DFT results

compound	space group	theory	result	measured
Pt3SeS3Te2	P3m1	HSEsol	D(E) averaged from about 0.2 eV below to about 0.2 eV above EF 0.125 states/eV per atom	-
MnO3Cl	Cmc21	HSE06+D3	lattice parameter a 7.304 angstrom; b 10.30 angstrom; lattice parameter c 5.119 angstrom; ρ 2.388 g/cm3; mean nearest-neighbor separation 1.657 angstrom; shortest Cl–X distance (X in the first shell) 2.080 angstrom	a = 7.154, b = 10.083, c = 5.009 Å (single crystal, single-crystal X-ray diffraction, on the paper's own axes)